First-principles data

With r2SCAN-L, we obtain for AgSc2Au (space group Fm-3m, #225) (keeping the MgSc2Au lattice) a density of states within about 0.2 eV of the Fermi level of 0.786 states/eV per atom and a mean Fermi velocity of 4.179 10⁵ m/s.
Calculations on Co2B (dicobalt boride) (space group I4/mcm, #140) with WC yield a density of states within about 0.2 eV of the Fermi level of 1.018 states/eV per atom, a spin polarisation near the Fermi level of -49.38 % and a largest spin moment on one atom of 1.005 μB. Measurements on it find an ordered moment of 0.8 μB (tetragonal CuAl2-type, for Co).
With WC, we obtain for ScIrAg6 (space group Fm-3m) (remark: doubtful) a density of states within about 0.2 eV of the Fermi level of 0.533 states/eV per atom.
With TM, we obtain for Hf3MoRu2 (space group P4/mmm, #123) (remark: doubtful) a density of states within about 0.2 eV of the Fermi level of 0.645 states/eV per atom.
With LDA, we obtain for AuAsS (space group Cm, #8) (remark: doubtful: it relaxed to a cell whose proportions differ from the given one's by over 8%) a density of states within about 0.2 eV of the Fermi level of 0.382 states/eV per atom.
Calculations on BaAlZn2Ga2 (space group P-3m1) with PBEsol+D3(BJ) (remark: doubtful) yield a density of states within about 0.2 eV of the Fermi level of 0.446 states/eV per atom.
Calculations on ScTe (scandium monotelluride) (space group P-6m2, #187) with rev-vdW-DF2 yield a density of states within about 0.2 eV of the Fermi level of 1.382 states/eV per atom, a mean Fermi velocity of 2.465 10⁵ m/s, a Drude plasma energy (mean over directions) of 3.480 eV, a Drude plasma energy (in the basal plane) of 3.581 eV, a Drude plasma energy (along c) of 3.268 eV and a resistivity times mean free path, ρλ (mean over directions) of 12.20 10⁻¹⁶ Ω m².
With r2SCAN+SOC, we obtain for In3Al2P2Bi3 (space group R3m, #160) a density of states within about 0.2 eV of the Fermi level of 0.057 states/eV per atom.
Calculations on Rh2In2Sn (space group P-3m1, #164) with optB86b-vdW yield a density of states within about 0.2 eV of the Fermi level of 0.457 states/eV per atom.
With MS1, we obtain for SnGe4 (space group R3m, #160) (uniaxially strained by +1.6% along [0001]) a density of states within about 0.2 eV of the Fermi level of 0.044 states/eV per atom.
With GGA-PBEsol, we obtain for CuO2 (copper dioxide) (space group Immm, #71) a density of states within about 0.2 eV of the Fermi level of 0.822 states/eV per atom, a spin polarisation near the Fermi level of -19.84 % and a largest spin moment on one atom of 0.270 μB.
Calculations on LaNiSiN (space group P4/nmm, #129) with GGA-PBEsol yield a density of states within about 0.2 eV of the Fermi level of 0.483 states/eV per atom, a shear modulus (Hill average) of 70.52 GPa, a Young's modulus (Hill average) of 183.0 GPa, an elastic constant C11 of 211.1 GPa, an elastic constant C12 of 108.1 GPa and an elastic constant C13 of 110.6 GPa.
With GGA-PBEsol, we obtain for NiCu2Sn2 (space group P-6m2, #187) (under +1.2% shear between [1-100] and [0001]) a density of states within about 0.2 eV of the Fermi level of 0.263 states/eV per atom, an energy relative to the unstrained cell of 0.341 meV/atom and a shear stress of 0.552 GPa.
Calculations on WTaSi2 (space group P-6m2) (on the lattice of WMoSi2) with SCAN yield a density of states within about 0.2 eV of the Fermi level of 0.482 states/eV per atom and a mean Fermi velocity of 4.968 10⁵ m/s.
Calculations on SrSb (space group P63/mmc, #194) (keeping the CaSb lattice) with TM (remark: doubtful) yield a density of states within about 0.2 eV of the Fermi level of 0.375 states/eV per atom and a mean Fermi velocity of 5.618 10⁵ m/s.
Calculations on PdPtH6 (space group R-3) (-0.8% biaxial strain in the (10-10) plane) with HSE yield a density of states within about 0.2 eV of the Fermi level of 0.107 states/eV per atom, an energy relative to the unstrained cell of 0.264 meV/atom and a mean in-plane stress, positive in tension of -0.622 GPa.